- cubic ScNi (space group No. 221): PET-OMat-S (machine-learned potential) ΔHf -0.5 eV atom⁻¹ [lab value: formation enthalpy -89.3 kJ/mol, or -0.463 eV per atom (give or take 0.024, by direct synthesis calorimetry)]
- Zr3Ti6CN2 (space group C2/m): r²SCAN ΔHf -0.9 eV atom⁻¹
- orthorhombic Zr₂Hf₂CoIrSi₄ (space group No. 21): LDA (remark: doubtful: it includes the strain energy of another functional's geometry) ΔHf -0.6 eV atom⁻¹
- orthorhombic Ti₄C₃ (space group No. 65): SCAN+rVV10 ΔHf -1.0 eV atom⁻¹
- tetragonal ScZr₃Al₂ (space group No. 115): AM05 ΔHf -0.2 eV atom⁻¹
- TiSi3C4 (space group P3m1): RPA@r2SCAN ΔHf -0.2 eV atom⁻¹
- stannite Cu₂HgGeTe₄: PET-OMAD-S (machine-learned potential) ΔHf -0.1 eV atom⁻¹
- Ta4MnCo (space group I422): HSE ΔHf 0.3 eV atom⁻¹
- rhombohedral CaBi₂HfO₆ (space group No. 146): LDA (remark: doubtful: it includes the strain energy of another functional's geometry) ΔHf -2.5 eV atom⁻¹
- NiRhAl2 (space group Fm-3m): LDA ΔHf -0.8 eV atom⁻¹
- Ba4CaO5 (space group I4/m): SevenNet-l3i5 (machine-learned potential) ΔHf -2.5 eV atom⁻¹
- monoclinic ordered Ba₀.₅Sr₀.₅O₄ (space group No. 5): r2SCAN+D3(BJ)-ATM ΔHf -1.1 eV atom⁻¹
- rhombohedral In₃Ti₃AlAs₇ (space group No. 160): GGA-PBEsol ΔHf -0.2 eV atom⁻¹
- tetragonal Ba₂CrNbSO₅ (space group No. 107): LAK (remark: not the ground state; doubtful: it includes the strain energy of another functional's geometry) ΔHf -2.7 eV atom⁻¹
- orthorhombic BaScAgSe₃ (space group No. 63): HSE ΔHf -1.6 eV atom⁻¹
- monoclinic Nb₂Se₅ (space group No. 15): rev-vdW-DF2 ΔHf -0.5 eV atom⁻¹
- LaAlO3 (space group P63/mmc): r²SCAN ΔHf -3.3 eV atom⁻¹ [lab value: LaAlO3 (perovskite, R-3c): formation enthalpy -1801.6 kJ/mol (298 K)]
- In3GaSb4 (space group I-42m): LDA ΔHf -0.1 eV atom⁻¹
- tetragonal In₂YSi₂ (space group No. 139): r²SCAN ΔHf -0.1 eV atom⁻¹
- tetragonal LiYS₂ (space group No. 123): TPSS ΔHf -1.9 eV atom⁻¹
- rhombohedral Ga₃Al₂N₂P₃ (space group No. 160): r²SCAN ΔHf -0.4 eV atom⁻¹
- hexagonal Zr₂InZn₆ (space group No. 191): rev-vdW-DF2 (remark: doubtful: it includes the strain energy of another functional's geometry) ΔHf -0.2 eV atom⁻¹
- orthorhombic Sr₂PdGe (space group No. 38): r2SCAN+SOC ΔHf -0.7 eV atom⁻¹
- antiperovskite La3AlN (space group Pm-3m): HSE ΔHf -0.8 eV atom⁻¹